When lutetium replacing platinum (Lu_Pt) in NiAs-type PtSn (1-in-16 replacement) is calculated with r2SCAN, the a-axis length is 4.161 Å, the cell parameter along the c axis is 5.549 Å, the average distance from the dopant site to its 8 nearest neighbors is 2.911 Å and the volume change per atom is 2.487 %.
Experimentally, SiO2 (P212121) has a = 7.09, b = 7.22, c = 7.3 Å (diffraction, on the paper's own axes) and a density of 2.239 g/cm³ (β-tridymite, 428 K). We ran HSE06 on SiO2 in P212121 and found that its a-axis length is 7.076 Å, its b-axis lattice constant is 7.161 Å, its cell parameter along the c axis is 7.162 Å, its density is 2.200 g cm⁻³, its average nearest-neighbour interatomic distance is 1.609 Å and its mean separation ⟨d⟩ between silicon and its 4 closest neighbors is 1.609 Å.
We ran r2SCAN on Zr substituting for Sc (site 2 of 2) in ScInGaN3 in P3m1 (1 in 6) and found that its a-axis length is 3.428 Å, its cell parameter along the c axis is 16.44 Å, its average distance from the dopant site to its 4 nearest neighbors is 2.066 Å and its volume change per atom is 1.177 %.
When copper replacing tin (Cu_Sn) in SnGeBi2Se5 in Cm, no. 8 (1-in-4 replacement) is calculated with r2SCAN, the a-axis length is 13.11 Å, the b-axis lattice constant is 5.820 Å, the cell parameter along the c axis is 9.340 Å, the average distance from the dopant site to its 6 nearest neighbors is 2.760 Å and the volume change per atom is -3.134 %.
When Fr3Bi in I4/mmm, no. 139 is calculated with HSE06, the a-axis length is 9.624 Å, the density is 6.542 g cm⁻³, the average nearest-neighbour interatomic distance is 4.167 Å and the mean separation ⟨d⟩ between bismuth and its 8 closest neighbors is 4.167 Å.
We ran r2SCAN on PtPdGe4 in R-3m, no. 166 and found that its a-axis length is 4.256 Å and its cell parameter along the c axis is 20.79 Å.
We ran PBEsol on tin replacing silicon (Sn_Si) in Ag2GeSiTe4 in Fmm2, no. 42 (16.7% Sn substitution) and found that its a-axis length is 8.315 Å, its b-axis lattice constant is 9.830 Å, its cell parameter along the c axis is 11.71 Å, its average distance from the dopant site to its 4 nearest neighbors is 2.793 Å and its volume change per atom is 1.187 %.
When Ti4SiC2As in P-6m2, no. 187 is calculated with r2SCAN, the a-axis length is 3.135 Å, the cell parameter along the c axis is 12.34 Å, the density is 5.037 g cm⁻³, the average nearest-neighbour interatomic distance is 2.271 Å and the minimum nearest-neighbour distance is 2.144 Å.